According to SCAN, L12 Rh3Zr (+2.4% biaxial strain in the (111) plane) has a volume of 15.5 A^3/atom. Experiment gives unstrained Rh3Zr (Pm-3m) a volume of 15.14 Å³/atom (diffraction). At the PET-OMAD-S (machine-learned potential) level, InZnZrHf (No. 139) shows a transverse sound velocity vt of the polycrystalline aggregate of 2.195 km s⁻¹ and a θD from the mean sound velocity of 272.3 K. At the r²SCAN level, RhNb (No. 10) shows a N(E) within ~0.2 eV of EF of 0.962 states/eV per atom. At the PET-OMAD-S (machine-learned potential) level, AgYSe2 (No. 156) shows a C44 of 9.07 GPa, a highest phonon frequency at q = 0 for the cell used in the calculation of 206.7 cm-1, a Poisson's ratio (Hill) of 0.382, a longitudinal sound speed in the polycrystalline material of 3.702 km s⁻¹, a transverse sound velocity vt of the polycrystalline aggregate of 1.617 km s⁻¹ and a θD from the mean sound velocity of 185.3 K. According to r²SCAN, Zn2Cd3MgS6 (No. 156) has a lowest q = 0 optical phonon frequency ν_opt (minus sign if imaginary) of 29.33 cm-1, an average lattice thermal conductivity at 300 K of 7.058 W/mK, a lattice contribution to the thermal conductivity normal to the c axis at 300 K of 8.317 W/mK and an average κL at 300 K (isotopically pure) of 7.311 W/mK. According to SCAN+rVV10, AlSbSiSe (No. 156) has a hole effective mass mh* harmonically averaged over directions of 0.367 m_e. At the HSE level, ordered YIn0.5Ga0.5N2 (No. 38) shows a calculated smallest direct gap of 2.253 eV. According to r²SCAN, Pd2RuCoSi2 (No. 115) has a density of 8.730 g/cc, an average nearest-neighbor distance of 2.372 angstrom, a mean interatomic distance between cobalt and its 8 nearest neighbouring atoms of 2.467 angstrom and a mean interatomic distance between ruthenium and its 8 nearest neighbouring atoms of 2.467 angstrom. At the GW (G₀W₀@r2SCAN) level, Ga4In2PAs5 (No. 25) (-3.6% uniaxial strain along [001], other dimensions held) shows a calculated band-gap energy of 1.33 eV. According to r²SCAN, SnSi3O8 (C2/m) has a volume of 8.8 A^3/atom. At the BLYP+D3 level, Cl (elemental chlorine) (No. 64) (at 4 GPa) shows a volume of 23.1 A^3/atom. Measurements on Cl (Cmce) at ambient pressure find a volume of 27.89 Å³/atom (55 K, diffraction). At the MS2 level, Ga2LiSc (No. 166) (remark: doubtful: it includes the strain energy of another functional's geometry) shows a formation energy of -0.43 eV atom⁻¹. At the HSE12s+SOC level, VGe2 (vanadium digermanide) (No. 139) shows a lowest q = 0 optical phonon frequency ν_opt (minus sign if imaginary) of 166.4 cm-1. At the PBEsol+U level, 9R-zinc monosulfide shows an average high-frequency dielectric constant of 5.596, a long-wavelength index of refraction (isotropic average) of 2.366 and a birefringence (ne − no) of 0.016. As measured, ZnS (cubic) has a refractive index of 2.368 (wavelength not clearly stated). As measured, ZnS (phase not stated) has an electronic permittivity of 5.13. As measured, ZnS (wurtzite, P63mc) has a size of the birefringence of 0.02. At the r²SCAN level, Zn2CdBe2S5 (No. 160) (on the lattice of Be2CdZn2Se5) (remark: without LO-TO splitting) shows a highest optical phonon frequency at Γ of 552 cm-1. At the r²SCAN level, Al (aluminium) (No. 63) shows a N(E) within ~0.2 eV of EF of 0.377 states/eV per atom and an average Fermi velocity of 13.25 10⁵ m/s.